Calculated properties

r2SCAN run on Ti4La2LiNaO12 [I4/mmm] finished: E_form = -3.3 eV per atom
PBEsol run on InPt4Sb [C2/m] finished: E_form = -0.2 eV per atom
PBE+D4 run on cubic antiperovskite Ba3NBi finished: E_form = -0.8 eV per atom
PET-OMAD-S (machine-learned potential) run on Al2PAs [Pmc21] finished: E_form = -0.5 eV per atom
r2SCAN+D3(BJ) run on In6AsSb5 [P3m1] (remark: doubtful: it includes the strain energy of another functional's geometry) finished: E_form = -0.2 eV per atom
LDA run on Ru3TiSc2 [P-3m1] (remark: doubtful: it includes the strain energy of another functional's geometry) finished: E_form = -0.6 eV per atom
rev-vdW-DF2 run on Bi2SeTe2 [R3m] finished: E_form = -0.3 eV per atom [experimental value: Bi2SeTe2 (R-3m): formation enthalpy -102 kJ/mol (at 298 K, by electromotive force measurements)]
PBE+D3 run on Cd3ZnP8 [C222] finished: E_form = -0.1 eV per atom
PBEsol run on MnAsPO6 [P312] finished: E_form = -1.6 eV per atom
PBE run on Si5Ge3Sn2 [R3m] finished: E_form = 0.1 eV per atom
r2SCAN run on Y3Th [Pm-3m] finished: E_form = 0.0 eV per atom
r2SCAN+rVV10 run on AlNbO4 (aluminum niobate) [Cmc21] (remark: doubtful: it includes the strain energy of another functional's geometry) finished: E_form = -2.8 eV per atom
PET-MAD-S 1.6 (machine-learned potential) run on InLaSr2 [Fm-3m] finished: E_form = -0.1 eV per atom
PBE+D3(BJ) run on Pt5S2Se8 [P-3m1] finished: E_form = -0.4 eV per atom
PBEsol run on Ti8CN3 [Cmmm] finished: E_form = -1.3 eV per atom
SevenNet-0 (machine-learned potential) run on MoSeTe [Pnma] (remark: doubtful: it includes the strain energy of another functional's geometry) finished: E_form = -0.4 eV per atom
PET-MAD-S 1.6 (machine-learned potential) run on WTa [Cmm2] finished: E_form = 0.0 eV per atom
r2SCAN run on cuprite cuprous oxide finished: E_form = -0.5 eV per atom [experimental value: formation enthalpy -168.6 kJ/mol (cuprite, 298 K)]
r2SCAN run on rhombohedral GaLaO3 [R-3c] finished: E_form = -3.0 eV per atom
SevenNet-l3i5 (machine-learned potential) run on WTiGe2Si2 [F222] finished: E_form = -0.3 eV per atom
MACE-MPA-0 (machine-learned potential) run on Li2TaNbN4 [C2/m] finished: E_form = -1.0 eV per atom
PET-MAD-S 1.6 (machine-learned potential) run on Ba2HF3 [R3m] finished: E_form = -3.3 eV per atom
LDA run on LuAlB4 [Cmmm] (remark: doubtful: it includes the strain energy of another functional's geometry) finished: E_form = -0.5 eV per atom
PBEsol run on NbTe4 (niobium tetratelluride) [P4/mcc] (remark: doubtful: it includes the strain energy of another functional's geometry) finished: E_form = -0.3 eV per atom